DFT results

compound, symmetry, system, theory, remark, highest-frequency Γ mode without LO–TO splitting [cm⁻¹], experiment
InGaZnO4, "R3m, #160", ε_biax = -1.2% in the (0001) plane, SevenNet-l3i5 (machine-learned potential), without LO-TO splitting, 602, -
Ge7Sn5, R3, -, PET-OMat-S (machine-learned potential), without LO-TO splitting, 242, -
Sn2CGe, "R3m, #160", -, PET-MAD-S 1.6 (machine-learned potential), without LO-TO splitting, 590, -
ordered Mg0.25Zn0.75O, "C2/m, #12", -, LDA, without LO-TO splitting, 537, -
ordered Ba0.5Sr0.5Hf0.5Ti0.5O3, "Pmm2, #25", -, PBE, without LO-TO splitting, 762, -
1T-PtS2, "P-3m1, #164", ε_biax = -2.4% in the (0001) plane, GFN1-xTB (tight binding), without LO-TO splitting, 258, "PtS2 (P-3m1): highest zone-centre phonon = 343 cm⁻¹ (film, Raman)"
LiAgPbN2, P-4m2, -, PBEsol, without LO-TO splitting, 458, -
ordered Ge0.875Si0.125, "P3m1, #156", "(0001) plane strained biaxially by +3%, remaining dimensions unchanged", Tersoff (force field), without LO-TO splitting, 402, -